Computed values

formula, space group, case, experimental value, functional, remark, result
monoclinic ordered Sr4.5Ca0.5Si3, "C2/m, monoclinic", "substitutional Sc impurity at the Sr site (ScSr) (4-fold site), on 1 of 18 sublattice sites", -, hybrid DFT (HSE06), -, substitution energy 0.0 eV
tetragonal CoNi2Ga, "P4/mmm, tetragonal", -, -, SCAN+rVV10, -, net magnetic moment 0.5 μB per atom
(1 1 0)-oriented cubic LiGaSi surface, "F-43m, cubic", 4.1 Å thick layer, -, hybrid DFT (HSE06), -, calculated band gap 0.4 eV
tetragonal CrBr2 (chromium(II) bromide), "P42/mnm, tetragonal", -, "CrBr2 (monoclinic, C2/m): formation enthalpy -1.044 eV/atom (298 K)", vdW-DF-cx, doubtful: it includes the strain energy of another functional's geometry, formation energy -0.9 eV per atom
orthorhombic ZrInSn, "Cmcm, orthorhombic", "neutral In-site vacancy (VIn), relative to the pure elements, supercell of 36 atoms", -, DFT (r2SCAN), -, formation energy 1.3 eV
tetragonal Rb2AgBiCl6 (rubidium silver bismuth chloride), "I4/m, tetragonal", -, -, r2SCAN+D3(BJ)-ATM, -, mean electron effective mass 0.53 electron masses
rhombohedral ordered Sc0.4In0.6N, "R3m, rhombohedral", -, -, r2SCAN-L, -, calculated widest gap near the Fermi level 0.957 eV; calculated gap between filled and empty levels 0.957 eV
monoclinic ordered Si0.5Sn0.5, "Pm, monoclinic", "substitutional Bi impurity at the Sn site (BiSn) (site 3 of 6), on 1 of 12 sublattice sites", -, vdW-DF2, -, calculated gap between filled and empty levels 0.000 eV
tetragonal NiHfP2, "P4/nmm, tetragonal", "substitutional Al impurity at the Ni site (AlNi), on 1 of 8 sublattice sites", -, DFT (LDA), doubtful: it includes the strain energy of another functional's geometry, substitution energy 0.9 eV
cubic trivanadium silicide, -, -, volume 13.03 Å³/atom (diffraction), HSE12s, -, volume 13 Å³ per atom
CaCo2Si2, -, "(100) surface slab, thickness ≈ 10 Å, Ni substituted for the outermost Co", -, DFT-PBEsol, -, density of states within about 0.2 eV of the Fermi level 0.618 states/eV per atom
chalcopyrite magnesium germanium phosphide, -, "substitutional Bi impurity at the P site (BiP), 5% Bi-doped", "undoped MgGeP2 (sphalerite, F-43m): band gap 2.0 eV", AK13, -, calculated widest gap near the Fermi level 2.083 eV; calculated gap between filled and empty levels 2.083 eV